DFT results

zinc-blende InAs | r²SCAN | shear modulus μ: 29 GPa | modulus of elasticity in tension: 74 GPa [expt.: shear modulus 28 GPa, Young's modulus 74 GPa]
Y4RuCd (space group F-43m, #216) | r²SCAN | shear modulus μ: 26 GPa | modulus of elasticity in tension: 68 GPa
fcc Ni, non-spin-polarized | r²SCAN | average volume per atom: 10 A^3/atom [expt.: Ni (Fm-3m): volume 10.94 Å³/atom (diffraction)]
wolframite InTaO4 (space group P2/c, #13), interstitial C atom (C_i) | r²SCAN, against HSE06's band edges | donor depth below E_c: 1.78 eV | acceptor ionization energy ΔE_A from the valence band edge: 3.86 eV | energy separation between the deepest defect level and the nearest band edge: 2.36 eV
DyWB4 (space group Pbam) | r²SCAN+rVV10, with faces that a learned potential relaxed and DFT didn't | formation energy of a 5 nm nanoparticle from MLIP-relaxed slabs (no DFT relaxation): -0.432 eV atom⁻¹
Mn2Co3Si (space group Cmmm), (132) surface | r²SCAN | surface formation energy: 2.3 J m-2
In2Al4O9 (space group P-3c1), interstitial B | r²SCAN | ΔV_rel(B_i): 21.3 Å^3 | change in total magnetic moment of the cell on adding one B atom: 0.00 μ_B
Mg3BiSb (space group P3m1, #156) | the study of doping limits (r²SCAN, against HSE06's band edges) | depth of the n-type pinning level below the bottom of the conduction band: -0.38 eV